Simulation summary

Compound	Space group	Case	Theory	Remark	Result	expt.
ScInO<sub>3</sub>	R3c, No. 161	(11-20) facet, 10.8 Å thick film	GGA-PBEsol	-	electron affinity 4.5 eV	-
alpha-Sr<sub>2</sub>VO<sub>4</sub>	-	(001) facet, 12.8 Å thick film	GGA-PBEsol	-	calculated band gap 0.0 eV	Sr2VO4 (I4/mmm): band gap 0.2 eV (film, optical conductivity)
NaAuTe	P63/mmc	(11-20) surface, 4.7 Å film	HSEsol	-	electron affinity 2.9 eV	-
Au2Cu	P-3m1	(0001) surface, 20.1 Å film	GGA-PBE	-	surface formation energy 0.6 J/m²	-
orthorhombic FeB<sub>4</sub>	-	(010) facet, 10.5 Å thick film	GGA-PBEsol	doubtful	density of states N(E) averaged over approximately E<sub>F</sub> ± 0.2 eV 0.264 states/eV per atom	-
TiGeSi	Fdd2, No. 43	(100) facet, 4.9 Å thick film	PW91	-	E<sub>vac</sub> − E<sub>F</sub> 4.7 eV	-
SnSSe	Cm, No. 8	two-dimensional crystal, 1 layer thick	HSE06@PBE	doubtful	electron affinity 5.1 eV	-
Ir<sub>4</sub>Pt<sub>2</sub>NiPdSi<sub>8</sub>	Cm, No. 8	-	r²SCAN	doubtful: it includes the strain energy of another functional's geometry	ΔH<sub>f</sub> -0.7 eV per atom	-
Ti<sub>2</sub>WSi<sub>5</sub>Ge	C2, No. 5	-	PET-OMAD-S (machine-learned potential)	-	Voigt–Reuss–Hill shear modulus 113.9 GPa; VRH-averaged elastic modulus E 275.8 GPa; maximum zone-centre phonon frequency ω<sub>max</sub> of the modelled cell 397.0 cm-1; excess enthalpy over a mechanical mixture of C222 Ti<sub>2</sub>WGe<sub>6</sub> and C222 Ti<sub>2</sub>WSi<sub>6</sub> 14.76 meV atom⁻¹; Poisson's ratio ν<sub>H</sub> in the Hill approximation 0.210; speed of sound (longitudinal, polycrystalline) 6.881 km/s	-
BiPd	P63/mmc	(10-10) surface, 3.7 Å film	GGA-PBE	-	density of states N(E) averaged over approximately E<sub>F</sub> ± 0.2 eV 0.710 states/eV per atom	-
3R-WS<sub>2</sub>	R3m, No. 160	two-dimensional crystal, 4-layer stack	r2SCAN+D3(BJ)-ATM	-	calculated min. direct gap 1.805 eV	bulk WS2 (3R, R3m): smallest direct gap 2.06 eV (77 K, A exciton transition energy, exciton binding not added)
bromellite (BeO)	-	-	GGA-PBE	-	volume per atom 7 Å3/atom	volume 6.90 Å³/atom (diffraction)
Ta<sub>2</sub>NbIr	Fm-3m, No. 225	(110) facet, 6.8 Å thick film	r²SCAN	-	E<sub>vac</sub> − E<sub>F</sub> 4.6 eV	-
InAlN<sub>2</sub>	P3m1, No. 156	Cd-on-Al substitution (site 2 of 2), site fraction 1/8	GGA-PBEsol	doubtful: the moment doesn't fit the electron count, so bands are partly filled on this k-mesh	calculated largest energy gap near the Fermi level 0.725 eV; calculated E<sub>LUMO</sub> − E<sub>HOMO</sub> 0.000 eV	Al0.5In0.5N (alloy, wurtzite, P63mc): optical gap 2.56 eV (film, sputtered on sapphire, degenerate n-type 10^20-10^21 cm-3, Burstein-Moss shifted)
TaNbS<sub>2</sub>F<sub>4</sub>	P4/mmm, No. 123	neutral Ta interstitial, relative to the pure elements, supercell of 32 atoms	PET-OMAD-S (machine-learned potential)	-	E<sub>f</sub> 1.3 eV	-
Na<sub>4</sub>IrO<sub>4</sub>	I4/m, No. 87	(001) facet, 7.0 Å thick film	SevenNet-l3i5 (machine-learned potential)	-	surface formation energy 0.4 J/m²	-
ZrTi<sub>2</sub>FeNi<sub>2</sub>	P2<sub>1</sub>/m, No. 11	(010) facet, 4.1 Å thick film	GGA-PBEsol	doubtful	density of states N(E) averaged over approximately E<sub>F</sub> ± 0.2 eV 1.096 states/eV per atom	-
RhCuAl<sub>2</sub>	C2/m, No. 12	(010) facet, 5.7 Å thick film	GGA-PBEsol	-	calculated band gap 0.0 eV	-
Zn<sub>2</sub>SiGeAs<sub>4</sub>	I-4, No. 82	-	GGA-PBEsol	-	bulk modulus 72 GPa	-
GeSi<sub>4</sub>C	P3m1, No. 156	neutral Ge vacancy, cell size N<sub>atoms</sub> = 24	revPBE	-	density of states N(E) averaged over approximately E<sub>F</sub> ± 0.4 eV 0.202 states/eV per atom	-
SiGe	Ama2, No. 40	(100) facet, film thickness: 7.8 Å, termination: H	PBE0@PBE	-	calculated band gap 2.4 eV	Si0.5Ge0.5 (alloy, amorphous): optical gap 1.45 eV (film, hydrogenated a-Si,Ge:H, about 50 at.% Ge, glow discharge, Tauc plot)
Ti<sub>2</sub>MoReS<sub>8</sub>	Pmm2, No. 25	-	PBE+D3(BJ)	-	ΔH<sub>f</sub> -1.0 eV per atom	-
WMoO<sub>6</sub>	P4/n, No. 85	N-on-O substitution (next to 1 Mo), dopant: N, 8.33%	GGA-PBEsol	-	calculated E<sub>LUMO</sub> − E<sub>HOMO</sub> 0.000 eV	-
Pb<sub>2</sub>SnSe<sub>3</sub>	I4/mmm, No. 139	(100) facet, 8.6 Å thick film	DFT-LDA	doubtful: it includes the strain energy of another functional's geometry	surface formation energy 0.4 J/m²	-